First-principles data

| compound | space group | system | functional | remark | ionization potential [eV] | expt. |
|---|---|---|---|---|---|---|
| γ-TaNO (0 0 1) | - | 19.2-Å-thick slab | DFT (r2SCAN) | - | 6.28 | - |
| HfSnSe₄ | No. 11 | 2D sheet, 1L | HSEsol | - | 6.38 | - |
| In₂GaPSb₂ (1 0 0) | No. 119 | 6.6-Å-thick slab | DFT-LDA | - | 4.69 | - |
| SrTiO3 | P21/m | (100) surface, 10.8 Å film | DFT (r2SCAN) | - | 5.70 | SrTiO3 (cubic perovskite, Pm-3m): ionisation energy = 7.5 eV ((001) face, photoelectron spectroscopy) |
| Sr₂TeH₂ (1 0 0) | No. 139 | 12.3-Å-thick slab | DFT (r2SCAN) | - | 2.38 | - |
| InGaSSe | No. 8 | 2D sheet, N = 3 layers | HSE06@PBE | doubtful | 5.83 | - |
| Li₂BaSiTe₄ (1 0 0) | No. 121 | 15.0-Å-thick slab | DFT (PBEsol) | - | 5.40 | - |
| ordered Hg₀.₅Zn₀.₅S (0 1 0) | No. 8 | 3.9-Å-thick slab | HISS | - | 6.72 | - |
| LiCaAs (1 0 0) | No. 129 | 10.5-Å-thick slab | HISS | doubtful: the cell, or its vacuum, may be too small for this result | 3.31 | - |
| Al₂Si₂P₃Br₃ | No. 157 | 2D sheet, N = 3 layers | sX-LDA | doubtful | 6.58 | - |
| cadmium iodide (CdI₂) | No. 164 | 2D sheet, N = 2 layers | r2SCAN+D3(BJ) | - | 6.62 | - |
| SrMg₂O₃ (0 1 0) | No. 71 | 4.1-Å-thick slab | PBEsol+D3 | - | 4.70 | - |
| Pb2Sn2SeTe3 | R-3m | (10-10) surface, 6.4 Å film | HSE12 | - | 4.74 | - |
| thallium chloride (TlCl) | No. 225 | (0 0 1) facet, 9.5-Å-thick slab | DFT-LDA | - | 5.82 | - |
| CdZn₂SeTe₂ (1 0 0) | No. 119 | 10.7-Å-thick slab | r2SCAN+D4 | - | 5.41 | - |
| UCdO₄ (0 1 0) | No. 65 | 3.5-Å-thick slab | hybrid DFT (HSE06) | - | 7.57 | - |